Computed values

## La3TaO7 in C2221
PBEsol results
remark: doubtful
me*: 1.27 mₑ

## tetragonal PbTiO3 in P4mm, #99
GW (G0W0@PBE) results
calculated Eg (direct): 3.817 eV

## ZnPTe3 in R-3
rev-vdW-DF2 results
ρ: 5.635 g/cm^3
average nearest-neighbor distance ⟨dNN⟩: 2.512 Å
lattice parameter a: 6.863 Å
c-axis lattice parameter: 20.77 Å
avg. NN distance at the Zn site (6 neighbors): 2.883 Å

## Hf3TiC4 in Cmmm, #65
WC results
mean density of states in a window of roughly ±0.2 eV centred on EF: 0.149 states/eV per atom

## Pt2PdNiSi4 in Pm, #6, (100) in-plane biaxial strain of -1.2%
PBE results
distance from Si to its farthest first-shell neighbor: 2.874 Å
εzz (z normal to the (100) plane): 1.175 %

## Sr3P4 in Fdd2, #43
r2SCAN results
lattice parameter a: 14.33 Å
lattice parameter b: 17.43 Å
c-axis lattice parameter: 5.861 Å
ρ: 3.509 g/cm^3
average nearest-neighbor distance ⟨dNN⟩: 2.583 Å
experiment: a = 14.3, b = 17.372, c = 5.839 Å (diffraction, on the paper's own axes)

## ZrPdSi2 in P4/mmm, #123
PET-OMat-S (machine-learned potential) results
E_f: -0.57 eV/atom

## Na2CO3 in C2/m, +1.5% biaxial strain in the (001) plane
LDA results
me*: 0.62 mₑ

## Ba2Ag2PAs in P-6m2, #187
SevenNet-0 (machine-learned potential) results
C44: 17.77 GPa

## MoAsI in Pnma, #62, (001) in-plane biaxial strain of +0.5%
PBE+D3(BJ) results
mean density of states in a window of roughly ±0.4 eV centred on EF: 0.595 states/eV per atom
E_strained − E_unstrained: 0.540 meV per atom
⟨σ∥⟩ (tension positive): 0.755 GPa

## Bi2S2Te in I4_1md, #109
GLLB-SC results
me*: 0.93 mₑ

## Bi4AsTe4Cl in C2/m, #12
PET-MAD-S 1.6+D3(BJ) (machine-learned potential) results
mean atomic volume: 32.6 Å3/atom

## Sr2HfZrO6 in Amm2, #38
PBEsol results
ρ: 6.430 g/cm^3
average nearest-neighbor distance ⟨dNN⟩: 2.158 Å
lattice parameter a: 8.222 Å
lattice parameter b: 5.810 Å
c-axis lattice parameter: 5.849 Å
avg. NN distance at the Zr site (4 neighbors): 2.050 Å

## YCr6Ge5Si in Cmcm
PBE results
calculated lowest unoccupied minus highest occupied band energy on the Brillouin-zone sampling grid (can exceed the band gap, 0 if smaller than 0.1 eV): 0.00 eV

## zinc-blende ZnSe in F-43m, #216, (001) in-plane biaxial strain of +1%
HSE06@PBE results
calculated Eg (direct): 2.276 eV
experiment: unstrained ZnSe (F-43m): band gap 2.82 eV

## BiAlPAs in P3m1, #156
PET-OMat-S (machine-learned potential) results
remark: without LO-TO splitting
highest phonon wavenumber at q = 0 (without LO–TO splitting): 423 1/cm

## AuGaTe2 in P3m1, #156
RPBE results
mean density of states in a window of roughly ±0.2 eV centred on EF: 0.332 states/eV per atom

## InGa3Se4 in P3m1, +1.5% uniaxial strain along [11-20]
PBE+D3(BJ) results
E_strained − E_unstrained: 1.238 meV per atom
σ (uniaxial, tension positive): 1.076 GPa

## YGa2 in P6/mmm, #191
PET-OMat-S (machine-learned potential) results
mean atomic volume: 21.1 Å3/atom
experiment: volume 21.10 Å³/atom (diffraction)

## β-Lu2Si2O7, +1.2% uniaxial deformation along [100]
PET-OMat-S (machine-learned potential) results
E_strained − E_unstrained: 1.269 meV per atom
σ (uniaxial, tension positive): 2.682 GPa

## antiperovskite Y3InC, (110) in-plane biaxial strain of -1.2%
PET-OMat-S (machine-learned potential) results
mean atomic volume: 23.4 Å3/atom

## Ba3Re2MnO9 in P63/mmc
PBE+U results
mean atomic volume: 14.3 Å3/atom

## CaRuO3 in I4/mcm, #140
r²SCAN+rVV10 results
remark: doubtful: it includes the strain energy of another functional's geometry
E_f: -2.10 eV/atom

## SbPF10 in P-1, #2, using the BiPF10 cell parameters
PBE0@PBE results
calculated Eg (direct): 7.242 eV

## CsKHCl in P4mm, #99, [001] axis strained by +2.4%, remaining dimensions unchanged
r2SCAN results
remark: doubtful
directional harmonic mean hole mass ⟨1/mh*⟩⁻¹: 1.218 mₑ

## Li7Sn2 in Cmmm, #65
r2SCAN results
lattice parameter a: 9.764 Å
lattice parameter b: 13.76 Å
c-axis lattice parameter: 4.693 Å
ρ: 3.014 g/cm^3
average nearest-neighbor distance ⟨dNN⟩: 2.725 Å
shortest bond length from Sn to its first coordination sphere: 2.812 Å
experiment: a = 9.8, b = 13.8, c = 4.75 Å (diffraction, on the paper's own axes), density 2.96 g/cm³ (orthorhombic, from lattice constants)

## ZrTi9Ge6 in Amm2
PBE results
E_f: -0.71 eV/atom

## Li5Cu2Ni5O12 in C2, #5
r2SCAN results
net magnetic moment μ: 0.29 μ_B/atom

## CuInAl in Amm2
PBE results
mean atomic volume: 17.7 Å3/atom

## CrFeO3 in R-3
PBE+U results
lattice parameter a: 5.097 Å
c-axis lattice parameter: 13.81 Å

## In2PI in R-3m, #166, external pressure of 4.5 GPa
PBE results
lattice parameter a: 4.076 Å
c-axis lattice parameter: 21.64 Å
ρ: 6.199 g/cm^3
average nearest-neighbor distance ⟨dNN⟩: 2.856 Å

## Ga4P2AsSb in Amm2, #38, +1.5% uniaxial deformation along [100]
PBE results
mean atomic volume: 23.9 Å3/atom